First-principles data

We ran SevenNet-l3i5 (machine-learned potential) on Ni3InSn2 (R32) and found that its volume per atom is 17.5 Å³/atom.

We ran PET-OMat-S (machine-learned potential) on K2AuH5 (I4mm, #107) and found that its compression modulus is 13 GPa.

We ran vdW-DF3-opt2 on KLiZnTe2 (P3m1) and found that its theoretical E_gap is 0.73 eV.

When Li2GaVO4 (I-4, #82) is calculated with LDA+U, the volume per atom is 10.7 Å³/atom.

When CaO2 (Immm, #71) is calculated with r²SCAN, the lattice parameter a is 4.008 Å, the b-axis lattice constant is 4.185 Å, the cell length c is 4.581 Å, the theoretical density is 3.115 g/cm^3, the ⟨dNN⟩ is 1.805 Å and the d_min(Ca–first shell) is 2.410 Å. As measured, CaO2 (I4/mmm) has a density of 3.23 g/cm³.

We ran TPSSh on ordered Zn0.5Hg0.5Se (Cm, #8) and found that its volume per atom is 26.3 Å³/atom.

When BaPd2Si (R-3m, #166) (using the BaPd2Ga cell parameters) is calculated with HSEsol, the theoretical E_gap is 0.00 eV.

When ordered Cd0.25Mg0.75S (Pmm2, #25) is calculated with PBEsol, the volume per atom is 23.1 Å³/atom.

When Y3LuCo4 (Cm, #8) is calculated with HSE06, the near-Fermi-level density of states (DOS, window half-width ≈ 0.2 eV) is 0.414 states/eV per atom.

When zinc blende InP (uniaxial [110] strain of +1.6%) is calculated with r²SCAN (remark: without LO-TO splitting), the highest phonon wavenumber at q = 0 (without LO–TO splitting) is 296 1/cm. Experiment gives InP (F-43m) a highest zone-centre phonon of 304 cm⁻¹ (at room temperature, by Raman scattering, on a single crystal).

When CaNiSi2 (R-3m, #166) is calculated with r²SCAN, the volume per atom is 17.4 Å³/atom.

When Zr2Ir3In2 (R-3m, #166) is calculated with PET-OMat-S (machine-learned potential), the G_VRH is 47.00 GPa, the VRH-averaged elastic modulus E is 126.8 GPa, the c11 is 226.3 GPa, the c12 is 107.1 GPa, the c13 is 98.17 GPa and the c33 is 203.2 GPa.

When Hf2AlSi2 (Immm, #71) (-1.6% (010) biaxial strain) is calculated with PET-MAD-S 1.6 (machine-learned potential) (remark: without LO-TO splitting), the highest phonon wavenumber at q = 0 (without LO–TO splitting) is 459 1/cm.

When Ti3MoCu2 (P-3m1, #164) is calculated with EAM (force field), the G_VRH is 42.69 GPa, the VRH-averaged elastic modulus E is 113.7 GPa, the c11 is 191.9 GPa, the c12 is 85.25 GPa, the c13 is 60.03 GPa and the c33 is 220.1 GPa.

We ran r²SCAN+rVV10 on CaNi3Al2 (P6/mmm, #191) and found that its near-Fermi-level density of states (DOS, window half-width ≈ 0.4 eV) is 0.429 states/eV per atom.

We ran WC on HfSi5C6 (R3) (+3% biaxial strain in the (0001) plane, other dimensions held) and found that its theoretical E_gap is 1.24 eV.

We ran PET-MAD-S 1.6 (machine-learned potential) on Ga2Al2AsSb3 (P3m1) (+2% biaxial strain in the (11-20) plane, other dimensions held) and found that its lowest q = 0 optical phonon frequency ν_opt (minus sign if imaginary) is 43.15 1/cm.

When La3YSc2Se3S3 (Cm, #8) (using the La3YLu2Se3S3 cell parameters) is calculated with r²SCAN, the ⟨dNN⟩ is 2.765 Å and the average Sc-site bond length (6 nearest neighbors) is 2.748 Å.

When InAl3NSb3 (R3m, #160) is calculated with PBEsol (remark: without LO-TO splitting), the highest phonon wavenumber at q = 0 (without LO–TO splitting) is 535 1/cm.

When Rb4KAgTe2H2 (I4/mmm) is calculated with vdW-DF2, the hole effective mass (harmonic mean over directions) is 0.577 m_0, the G_VRH is 9.85 GPa, the VRH-averaged elastic modulus E is 24.47 GPa, the maximum zone-centre vibrational frequency of the computational cell is 1155 1/cm, the ν_VRH is 0.242 and the vL (polycrystal) is 2.808 km s⁻¹.

When Au3Zn2Al (Cmmm, #65) (under 5 GPa) is calculated with HSE06, the volume per atom is 15.4 Å³/atom.

We ran PBEsol on Sn2Ge2STe3 (R3m, #160) (+1.5% (0001) biaxial strain) and found that its volume per atom is 27.1 Å³/atom.

When Ta2Mo3VC3 (P3m1, #156) is calculated with r²SCAN, the formation energy is -0.39 eV per atom.

We ran HSE06 on Cr3Ga (Fm-3m, #225) and found that its volume per atom is 14.8 Å³/atom. Measurements on Cr3Ga (Pm-3n) find a volume of 12.58 Å³/atom (diffraction).